{"compound": "SnSSe", "space_group": "Imma", "system": "(110) surface, 10.6 Å film", "method": "DFT (PBEsol)", "electron affinity χ [eV]": 5.31}
{"compound": "anti-CdCl2-type Cs2O", "space_group": "R-3m", "system": "(11-20) surface, 14.4 Å film", "method": "DFT (PBEsol)", "theoretical lowest direct bandgap [eV]": 0.926, "observed": "bulk Cs2O (R-3m): smallest direct gap = 2.2 eV (powder, 4.2 K, optical absorption)"}
{"compound": "InGaBP3", "space_group": "P3m1", "method": "PET-OMat-S (machine-learned potential)", "C44 [GPa]": 28.61, "ν_VRH": 0.298, "empirical Vickers hardness estimate [GPa]": 5.662, "polycrystalline longitudinal sound velocity [km s⁻¹]": 5.621, "transverse wave speed c_T in a polycrystalline solid [km s⁻¹]": 3.017, "elastic-constant Debye temperature T_D [K]": 373.5}
{"compound": "(100)-oriented Ge1 Ni1 Si1 Ti1 surface", "space_group": "Pmn21", "system": "7.7 Å film", "method": "DFT (PBE)", "density of states within about 0.2 eV of the Fermi energy [states/eV per atom]": 0.571}
{"compound": "(010)-oriented Al3 As2 Sb1 surface", "space_group": "Imm2", "system": "12.5 Å film", "method": "DFT (PBE)", "electron affinity χ [eV]": 4.23}
{"compound": "(010)-oriented Al1 As2 In2 Sb1 surface", "space_group": "Imm2", "system": "6.5 Å film", "method": "hybrid DFT (HSE06)", "electron affinity χ [eV]": 4.57}
{"compound": "intermetallic Pd3Pt5", "space_group": "I4/mmm", "method": "EAM (force field)", "transverse wave speed c_T in a polycrystalline solid [km s⁻¹]": 1.890, "elastic-constant Debye temperature T_D [K]": 259.0}
{"compound": "YB6", "space_group": "Pm-3m", "system": "neutral C interstitial, 28-atom cell, B-rich", "method": "WC", "remark": "doubtful: it includes the strain energy of another functional's geometry", "defect formation energy [eV]": 3.21}